Simulation summary

anatase TiO2 (space group I41/amd) / r2SCAN+rVV10 / calculated band gap: 2.47 eV; vs expt.: band gap = 3.2 eV (anatase)
cubic Laves phase Al2Sc, biaxially strained by +4.5% in the (001) plane, cell otherwise fixed / DFT-r2SCAN / calculated band gap: 0.00 eV; vs expt.: unstrained Al2Sc (C15 (Cu2Mg type), Fd-3m): band gap = 0 eV (a metal, no gap)